DFT results

1. TiZnIn [P6_3/mmc, hexagonal]: DFT-r2SCAN N(E) within ~0.2 eV of EF 0.496 states/eV per atom, Hill-averaged shear modulus GH 61.87 GPa, modulus of elasticity (Hill average) 155.2 GPa, C11 188.7 GPa, C12 89.47 GPa, C13 52.20 GPa
2. antiferrodistortive strontium titanate: DFT-PBEsol (remark: without LO-TO splitting) highest Γ-point phonon frequency 819 cm^-1 [measured: SrTiO3 (cubic perovskite, Pm-3m): highest zone-centre phonon 546 cm⁻¹ (earlier experimental reports)]
3. Fr4CaP2 [R-3m, rhombohedral]: DFT-r2SCAN E_f -0.33 eV per atom
4. Mn4Co5 [I4/mmm, tetragonal]: optPBE-vdW N(E) within ~0.2 eV of EF 0.981 states/eV per atom, spin polarisation in the vicinity of the Fermi level 17.73 %, maximum atom-resolved spin moment 3.006 μB